When Cs2 Hf1 Mg1 Te4 (C222, orthorhombic) is calculated with r2SCAN+rVV10, the average volume per atom is 41.7 Å³ per atom. When I1 Na2 Ni1 O6 (C2/c, monoclinic) is calculated with r2SCAN+U, the E_form is -1.14 eV per atom. We ran HSE06 hybrid DFT on Cs1 F3 Ga1 (Fm-3m, cubic) and found that its calculated smallest direct gap is 5.90 eV. We ran r2SCAN+rVV10 on Cs1 Li1 Mn2 Sb2 (P4mm, tetragonal) and found that its average volume per atom is 29.9 Å³ per atom. When Cu1 F4 Mn1 (C2/m, monoclinic) is calculated with r2SCAN meta-GGA, the average volume per atom is 12.2 Å³ per atom. We ran r2SCAN+U on Cs1 Fe1 O2 (I-42d, tetragonal) and found that its maximum altermagnetic spin splitting is 0.12 eV. When Au2 Br3 Rb1 (Imm2, orthorhombic) is calculated with r2SCAN+rVV10, the magnetic moment is 0.00 Bohr magnetons per atom. We ran HSE06 hybrid DFT on As1 K1 Sn1 (P6₃mc, hexagonal) and found that its calculated band gap E_g is 0.83 eV. In experiments on it, the optical gap is 0.65 eV (from a Tauc plot for an indirect gap, at an unstated temperature, by diffuse reflectance). When Ag1 Al1 Lu1 (P-62m, hexagonal) is calculated with r2SCAN meta-GGA, the average volume per atom is 20.2 Å³ per atom. When demicheleite-(Cl) (BiSCl) (Pnma) is calculated with HSE06 hybrid DFT, the calculated band gap E_g is 2.56 eV. In the lab, it shows a band gap of 1.89 eV (experimental value quoted from Springer Materials). When Al4 Mn3 N10 Si3 (C2, monoclinic) is calculated with r2SCAN meta-GGA, the maximum local magnetic moment is 3.73 μ_B, the net magnetization is 0.00 T and the energy change from FM to the most stable non-FM ordering is -323 meV per magnetic atom. We ran DD-r2SCANH on Ca(BF4)2 (P21) and found that its DD-r²SCANH direct–fundamental gap difference E_g,dir − E_g is 0.02 eV. When pseudocubic cadmium indium selenide is calculated with r2SCAN meta-GGA, the ε_∞ (r2SCAN) is 6.69. When Br5 Fe3 O2 (C2, monoclinic) is calculated with r2SCAN+U+rVV10, the mass density is 3.45 g/cm³ and the formation energy with respect to competing phases is 173 meV per atom. We ran DFT (PBE) on Al1 La1 Pt1 (Pnma, orthorhombic) and found that its E_form is -1.04 eV per atom. We ran r2SCAN meta-GGA on Ba1 O8 Rh4 (C2/m, monoclinic) and found that its mass density is 7.45 g/cm³, its formation energy with respect to competing phases is 10 meV per atom and its cohesive energy is 4.91 eV per atom. When manganese(II) bromide (R-3m, rhombohedral) is calculated with r2SCAN+U+rVV10, the calculated smallest direct gap is 3.67 eV. As measured, MnBr2 (P-3m1) has a band gap of 4.4 eV (film, 1 layer, 1.7 K, scanning tunnelling spectroscopy). When La2PdTe3 (R3m) (no spin) is calculated with DFT (PBE), the average volume per atom is 35.8 Å³ per atom. When strontium orthosilicate (Fddd, orthorhombic) (NSP calculation) is calculated with r2SCAN meta-GGA, the calculated smallest direct gap is 4.89 eV. We ran r2SCAN meta-GGA on Li2Mg3Mn2N4 (Pmm2) and found that its average volume per atom is 11.5 Å³ per atom. When In1 Mg2 Pd1 (Fm-3m, cubic) is calculated with DFT (PBE), the E_form is -0.36 eV per atom. When lithium gallate (I4₁/amd, tetragonal) is calculated with r2SCAN meta-GGA, the mass density is 5.23 g/cm³, the formation energy with respect to competing phases is 60 meV per atom and the cohesive energy is 4.68 eV per atom. In experiments on LiGaO2 (orthorhombic, class 2mm, Pna21), the density is 4.19 g/cm³. When Cu1 In1 Rh2 (Fm-3m, cubic) is calculated with r2SCAN meta-GGA, the mass density is 10.88 g/cm³, the formation energy with respect to competing phases is 54 meV per atom, the cohesive energy is 4.49 eV per atom and the density of states at the Fermi level is 0.76 per eV per atom. We ran DFT (PBE) on rubidium hexafluorobismuthate (R-3, rhombohedral) and found that its E_form is -2.21 eV per atom. When Mg2Mo3O8 (P63mc) is calculated with r2SCAN meta-GGA, the E_form is -2.43 eV per atom. We ran r2SCAN+rVV10 on Al2 As4 Cd1 Si1 (I-42m, tetragonal) and found that its magnetic moment is 0.00 Bohr magnetons per atom. We ran r2SCAN meta-GGA on Cu1 Mg1 Mn3 O12 Ti3 (P1, triclinic) (remark: the magnetic order is undecided) and found that its maximum local magnetic moment is 3.95 μ_B, its net magnetization is 0.34 T, its abs(P(E_F)) is 100 % and its energy change from FM to the most stable non-FM ordering is -23 meV per magnetic atom. We ran r2SCAN meta-GGA on spinel CoFe2O4 (Fd-3m) and found that its maximum local magnetic moment is 3.86 μ_B, its net magnetization is 1.08 T, its abs(P(E_F)) is 10 % and its energy change from FM to the most stable non-FM ordering is -145.1 meV per magnetic atom. Measurements on it find a saturation magnetisation of 0.493 T (spinel). We ran r2SCAN0 on barium zinc fluoride (Cmc2₁, orthorhombic) and found that its average volume per atom is 14.7 Å³ per atom. Experiment gives BaZnF4 (Cmc21) a volume of 14.79 Å³/atom (50 K, diffraction). We ran r2SCAN meta-GGA on Ba3 Ca1 Hg2 (P4/mmm, tetragonal) and found that its average volume per atom is 42.0 Å³ per atom. We ran r2SCANh on O4 W1 Y1 (P-1, triclinic) and found that its E_form is -2.91 eV per atom. We ran HSE06 hybrid DFT on NaH₂BCO₅ (P2₁, monoclinic) and found that its calculated smallest direct gap is 7.84 eV.